Computed values

r2SCAN run on B₆GdScTa₂ (Pmn2₁, orthorhombic) finished: atomic volume = 11.4 Å3/atom
r2SCAN+D4 run on BrCl₄Sb (Pmmn, orthorhombic) finished: atomic volume = 32.4 Å3/atom
r2SCAN+U run on CoF₆Ni₂ (P4₂/mnm, tetragonal) finished: atomic volume = 11.3 Å3/atom
r2SCAN run on Lu3Ni2Tl4 (P-6) finished: atomic volume = 21.2 Å3/atom
r2SCAN run on BeTe (P63mc) finished: atomic volume = 22.6 Å3/atom
r2SCAN+rVV10 run on AgSSbSe (P-1, triclinic) finished: atomic volume = 23.8 Å3/atom
r2SCAN run on Cs2NiO2 (I4/mmm) finished: atomic volume = 26.3 Å3/atom
PBE run on C15 CaNi₂ (Fd-3m, cubic) finished: atomic volume = 15.5 Å3/atom
r2SCAN run on LiNNi (P-6m2, hexagonal) finished: atomic volume = 12.7 Å3/atom
r2SCAN run on BaCa₂Lu₂O₆ (Cmcm, orthorhombic) finished: atomic volume = 14.6 Å3/atom
r2SCAN+rVV10 run on MoO₃ (P-1, triclinic) finished: atomic volume = 13.2 Å3/atom [measured: MoO3 (Pnma): volume 12.69 Å³/atom (diffraction)]
r2SCAN run on CaF₆LiY (C2/c, monoclinic) finished: atomic volume = 12.6 Å3/atom
PBE run on α-Ga2O3 (R-3c) finished: atomic volume = 10.1 Å3/atom [measured: Ga2O3 (C2/m): volume 10.44 Å³/atom (273 K, diffraction)]
r2SCAN run on PtSc₂Sn (Pnma, orthorhombic) finished: atomic volume = 21.0 Å3/atom
r2SCAN run on Bi₂La₂O₁₂Ti₃ (Fmm2, orthorhombic) finished: atomic volume = 12.8 Å3/atom
r2SCAN run on BaZn2(PO4)2 (R-3) finished: atomic volume = 12.2 Å3/atom [measured: BaZn2(PO4)2 (P21/c): volume 14.78 Å³/atom (diffraction)]
HSE06 run on SSeSn (P3m1, trigonal) finished: atomic volume = 27.8 Å3/atom
r2SCAN0 run on MgSiO3 post-perovskite (Cmcm) finished: atomic volume = 7.9 Å3/atom [measured: MgSiO3 (Pbca): volume 10.40 Å³/atom (diffraction)]
r2SCANh run on AsKO₆Te (P312, trigonal) finished: atomic volume = 14.5 Å3/atom
r2SCAN run on In₄Pt (I4₁/amd, tetragonal) finished: atomic volume = 24.4 Å3/atom
PBE run on IrMn₂Pd (P4/mmm, tetragonal) finished: atomic volume = 14.4 Å3/atom
r2SCANh run on Se₂TlY (R-3m, rhombohedral) finished: atomic volume = 29.1 Å3/atom
r2SCAN+rVV10 run on Cd₃Sb₂ (P-1, triclinic) finished: atomic volume = 29.9 Å3/atom
r2SCAN run on O₁₃Sb₆ (Imm2, orthorhombic) finished: atomic volume = 14.4 Å3/atom